A nanosheet of ReSSe was studied in DFT (PBEsol), where its lowest zone-centre optic mode frequency (negative when imaginary) equals 152.8 cm-1.
ScIn3O6 (space group R3) (-2% uniaxial strain along [0001]) was studied in DFT (PBEsol), where its mean ε_trans equals 0.533 %.
Nb ((001) in-plane biaxial strain of -1.5%) was studied in EAM (force field), where its E_strained − E_unstrained equals 6.222 meV per atom and its mean in-plane stress (negative in compression) equals -3.798 GPa.
TaW3C2 (space group P63/mmc, No. 194) was studied in DFT (PBEsol), where its formation energy equals 0.1 eV/atom.
Within PBE+D3, zinc-blende GaP (space group F-43m) is found to have a bulk modulus B_0 of 79 GPa. As measured, GaP (F-43m) has a bulk modulus of 89 GPa (cubic).
Ca2Pb3Ga3 (space group P-4m2, No. 115) was studied in PET-MAD-S 1.6 (machine-learned potential), where its Voigt–Reuss–Hill shear modulus equals 9.54 GPa, its polycrystalline Young's modulus (Hill) equals 26.55 GPa, its elastic constant C11 equals 47.04 GPa, its elastic constant C12 equals 43.36 GPa, its elastic constant C13 equals 31.03 GPa and its elastic constant C33 equals 61.64 GPa.
hcp Co (space group P63/mmc, No. 194) was studied in DFT (PBEsol), where its average volume per atom equals 10 Å3/atom. Experimentally, it has a volume of 11.08 Å³/atom (diffraction).
Sc2O3 (space group R-3c, No. 167) (-2% [1-100] uniaxial strain) was studied in DFT-LDA, where its calculated band-gap energy equals 4.1 eV. As measured, unstrained Sc2O3 (Ia-3) has an optical gap of 5.65 eV (polycrystal, Tauc analysis of the UV absorption edge).
ordered AlTe0.5Se0.5 (space group P-6m2, No. 187) was studied in r2SCAN+D4, where its m_h* (harmonic average over directions) equals 0.450 m₀.
Within Tersoff (force field), ordered Si0.5Ge0.5 (space group I-4m2, No. 119) (+3% axial strain along [110] at fixed cross-section) is found to have a lowest zone-centre optic mode frequency (negative when imaginary) of 141.7 cm-1.
Within DFT (PBEsol), ordered AlP0.75As0.25 (space group I-42m, No. 121) ((001) in-plane biaxial strain of +0.5%) is found to have a static dielectric constant κ of 11.
Within r2SCAN+rVV10, Mo3SnS8 (space group P-6m2, No. 187) is found to have a formation energy of -0.8 eV/atom.